{"compound": "Hg2SO4", "space_group": "C2", "method": "hybrid DFT (HSE06)", "computed band gap E_g [eV]": 3.34}
{"compound": "dysprosium oxychloride", "space_group": "R-3m, no. 166", "method": "hybrid DFT (HSE06)", "remark": "4f levels left out", "computed band gap E_g [eV]": 5.80, "measured": "DyOCl (tetragonal PbFCl-type, P4/nmm): optical gap 5.72 eV (powder, diffuse reflectance spectroscopy)"}